DFT results

AM05 predicts that I_Se (site 4 of 4) in monoclinic lead tin selenide (Pb5Sn2Se7) (C2/m) (1 out of 14) (remark: doubtful: it includes the strain energy of another functional's geometry) has a ΔE_sub of 0.62 eV.
AM05 gives neutral v_Cs in orthorhombic cesium zirconium oxide (Cs2ZrO3) (Cmcm) (supercell size: 36 atoms, reference: pure elements) (remark: doubtful: it includes the strain energy of another functional's geometry) an energy of formation of 3.16 eV.
MS0 predicts that CaBi2F8 (I4/mmm) has a computed band gap of 3.93 eV.
HSEsol predicts that a (11-20)-oriented surface of trigonal lithium thallium gallium fluoride (LiTl2GaF6) (P-3m1) (5.9 Å slab) has a computed band gap of 5.93 eV.
HSE06 predicts that a two-dimensional (2D) nanosheet of hexagonal molybdenum telluride (MoTe2) (P63mc) (3-layer slab) has an electron affinity χ of 3.72 eV. In experiments on MoTe2 (P63/mmc), the electron affinity is 4.14 eV (film, 5.6 nm, UPS valence edge combined with the Tauc gap).
HSE06 predicts that Bi_Cd in tetragonal Cu2CdGeSe4 (1 out of 5) has a computed maximum gap around the Fermi energy of 0.809 eV, a computed E_gap (HOMO-LUMO) of 0.169 eV, a net magnetic moment of the simulation cell (spin only) of 0.999 μB and a highest spin magnetic moment among all atomic sites of 0.246 μB. Experiment gives undoped Cu2CdGeSe4 (α, stannite type, I-42m) a band gap of 1.2 eV.
r2SCAN predicts that a (110)-cut slab of Ba-Sr-Zn compound Ba2SrZn (around 8 angstroms thick, outermost barium swapped out for calcium) has a DOS within ~0.2 eV of E_F of 1.235 states/eV per atom.
PBEsol predicts that Pt_Au in monoclinic AuPO4 (C2/c) (1 out of 6) has a computed E_gap (HOMO-LUMO) of 0.077 eV.
PBEsol+SOC gives Ir2PtAl3 (P4/mmm) a computed band gap of 0.00 eV.
r2SCAN predicts that trigonal MgZn2SSe2 (P3m1) has a cell volume per atom of 22.7 Å3/atom.
HSE06 gives a (100)-oriented surface of orthorhombic Mg-Y-Co compound Mg3Y2Co2 (Cmmm) (9.3 Å slab) a DOS within ~0.2 eV of E_F of 0.472 states/eV per atom.
r2SCAN predicts that neutral v_W (site 1 of 3) in orthorhombic Ta-W-Mo compound TaW5Mo6 (Immm) (24 atoms/cell) has a DOS within ~0.4 eV of E_F of 0.583 states/eV per atom.
PBEsol predicts that a (11-20)-oriented surface of trigonal europium aluminum germanide (EuAl2Ge2) (P-3m1) (4.2 Å slab) has a spin polarisation near the Fermi level of 94.78 % and a highest spin magnetic moment among all atomic sites of 6.819 μB.
SG4 gives a (11-20)-oriented surface of rhombohedral Sc-Pt-Cu-Al compound Sc4PtCu2Al (R-3m) (11.5 Å slab) a DOS within ~0.2 eV of E_F of 0.829 states/eV per atom.
WC predicts that a (110)-oriented surface of tetragonal ordered W0.625Mo0.375 (P4/mmm) (8.9 Å slab) (remark: doubtful: it includes the strain energy of another functional's geometry) has a surface formation energy of 3.54 J/m^2.
PBEsol predicts that W substituting for V (next to 4 Al and 8 V) in V5Al3 (C2/m) (1 in 20) has a ΔE_sub of 0.32 eV.